Simulation summary

Task: estimate the PBEsol result for a (0 0 1) slab of TiSi2-type TiGe2 (10.9 Å thick film).
Answer: work function 4.11 eV

Q: What does PBE give for the (110) surface of HfZrN2 in P4/mmm (4.5 Å film) (remark: doubtful: it includes the strain energy of another functional's geometry)?
A: The surface energy σ is 1.48 J/m2.

Task: estimate the PBEsol result for the Ba_{Ca} defect in orthorhombic CaH2 (site fraction 1/8).
Answer: a 5.924 Å, lattice parameter b 3.625 Å, lattice constant c 6.815 Å, average distance from the dopant site to its 9 nearest neighbors 2.581 Å and relative change in volume per atom 6.805 %

Q: What does PBE give for a neutral Ni-on-Al antisite in NiAl in R-3m (under +1.6% of biaxial strain in the (0001) plane ({111} on the underlying cubic axes), 32-atom cell)?
A: The DOS near EF (about ±0.4 eV) is 0.566 states/eV per atom.

Q: What does PBE give for a (10-10) slab of AlN (10.9 Å thick film)?
A: The conduction band minimum below the vacuum level is 3.01 eV.
In the lab, AlN (wurtzite, P63mc) shows an electron affinity of 1.9 eV (298 K).

Task: estimate the r2SCAN result for a nanosheet of In2TeS (remark: doubtful).
Answer: conduction band minimum below the vacuum level 3.85 eV

Q: What does PBEsol give for Nb2CN in P-3m1, No. 164?
A: The a is 3.014 Å and the lattice constant c is 5.428 Å.

Q: What does SCAN give for a neutral Ga-on-As antisite (site 2 of 2) in Ga3P2As in Cm (36-atom cell, from the pure elements) (remark: doubtful: it includes the strain energy of another functional's geometry)?
A: The formation energy E_f is 2.17 eV.

Task: estimate the PBE result for the (11-20) surface of alpha-Ta2C in P-3m1 (7.7 Å film).
Answer: work function 3.65 eV

Q: What does vdW-DF-C09 give for YSi2TaO8 in I-4, No. 82?
A: The directional harmonic mean hole mass ⟨1/mh*⟩⁻¹ is 1.502 m0.

Q: What does PBE give for a (1 0 0) slab of AlVO4 in I-4m2, No. 119 (7.4 Å thick film)?
A: The conduction band minimum below the vacuum level is 6.69 eV.

Task: estimate the PET-OMAD-S (machine-learned potential) result for a (1 1 0) slab of Mo6C5 in C2/m, No. 12 (13.2 Å thick film).
Answer: surface energy σ 2.15 J/m2

Task: estimate the PET-OMat-S (machine-learned potential) result for VGaSb in P3112, No. 151.
Answer: formation energy from the elements 0.00 eV atom⁻¹

Task: estimate the PBE result for the (001) surface of NiCu in P4/nmm (21.1 Å film) (remark: doubtful: it includes the strain energy of another functional's geometry).
Answer: surface energy σ 1.50 J/m2

Task: estimate the PBE+D3(BJ) result for β-MoTe2.
Answer: DOS near EF (about ±0.4 eV) 0.372 states/eV per atom

Q: What does r2SCAN+D3(BJ) give for the V_{Zn}[0] defect in perovskite KZnF3 (cell size N_atoms = 35)?
A: The calculated widest gap in the density of states around EF is 5.296 eV and the calculated HOMO-LUMO energy gap ΔEHL is 0.000 eV.

Task: estimate the PBE result for a (0 0 1) slab of TiN (12.7 Å thick film).
Answer: DOS near EF (about ±0.2 eV) 0.374 states/eV per atom

Q: What does r2SCAN+SOC give for the V_{Cu}[0] defect (site 3 of 4) in InCu7O4 in C2/m, No. 12 (24-atom host supercell, chemical potentials taken from the elemental phases) (remark: doubtful: it includes the strain energy of another functional's geometry)?
A: The formation energy E_f is 0.64 eV.

Task: estimate the HSE06@PBE result for the (10-10) surface of NaBaBi in P-62m (14.8 Å film).
Answer: conduction band minimum below the vacuum level 2.19 eV

Task: estimate the MACE-MPA-0 (machine-learned potential) result for the V_{Al}[0] defect (next to 4 Al, 4 Co, 4 Ni and 2 Ti) in TiCoNi2Al2 in Amm2, No. 38 (24-atom host supercell, chemical potentials taken from the elemental phases).
Answer: formation energy E_f 2.61 eV

Task: estimate the HSE06@PBE result for the (11-20) surface of anti-CdCl2-type Cs2O in R-3m (6.2 Å film).
Answer: calculated minimum direct band gap 2.071 eV
In experiments on bulk Cs2O (R-3m), the smallest direct gap is 2.2 eV (powder, 4.2 K, optical absorption).

Q: What does EAM (force field) give for the (001) surface of Au in I4/mmm (10.1 Å film)?
A: The surface energy σ is 1.62 J/m2.
When Au (Fm-3m) is measured, the mean surface energy is 1.41 J/m² (near melting point).

Task: estimate the PBEsol result for a (0 0 1) slab of δ′-Ti2N (8.8 Å thick film).
Answer: surface energy σ 2.14 J/m2

Task: estimate the PBEsol result for a (1 1 0) slab of zinc-blende CdSe in F-43m, No. 216 (13.2 Å thick film) (remark: doubtful: it includes the strain energy of another functional's geometry).
Answer: surface energy σ 0.34 J/m2

Task: estimate the optB88-vdW result for a (0001) slab of Al2O3 (approx. thickness 9 Å, V instead of the outermost Al).
Answer: DOS near EF (about ±0.2 eV) 0.509 states/eV per atom, spin polarization near the Fermi level 100 % and highest spin magnetic moment among all atomic sites 1.903 Bohr magnetons

Task: estimate the LDA result for HfZrS2Se2 in Cm, No. 8 (remark: doubtful: it includes the strain energy of another functional's geometry).
Answer: formation energy from the elements -1.52 eV atom⁻¹

Q: What does PW91 give for a (001) slab of CuAuSn (approx. thickness 13 Å, Pb instead of the outermost Sn) (remark: doubtful)?
A: The work function is 4.04 eV.

Q: What does r2SCAN give for the N_{C} defect (next to 4 Sn) in Sn2Si3C4Ge in Cm, No. 8 (site fraction 1/12)?
A: The DOS near EF (about ±0.4 eV) is 0.146 states/eV per atom.

Q: What does PBE give for Sn substituting for Sb in InGaAsSb in P3m1 (1 in 9) (remark: doubtful: the moment doesn't fit the electron count, so bands are partly filled on this k-mesh)?
A: The net spin magnetization integrated over the cell is 0.604 Bohr magnetons and the highest spin magnetic moment among all atomic sites is 0.044 Bohr magnetons.

Task: estimate the BLYP result for a (1 1 0) slab of Fe2CoAl in P4/mmm, No. 123 (3.9 Å thick film).
Answer: DOS near EF (about ±0.2 eV) 0.924 states/eV per atom, spin polarization near the Fermi level -48.95 % and highest spin magnetic moment among all atomic sites 2.432 Bohr magnetons

Task: estimate the PW91 result for hcp Pd in P63/mmc (remark: doubtful).
Answer: ⟨vF⟩ 2.299 10⁵ m/s

Q: What does PW91 give for a (0 0 1) slab of B20 CoSi in P213, No. 198 (6.6 Å thick film)?
A: The work function is 4.61 eV.
Experiment gives CoSi (P213) a work function of 4.87 eV (polycrystal).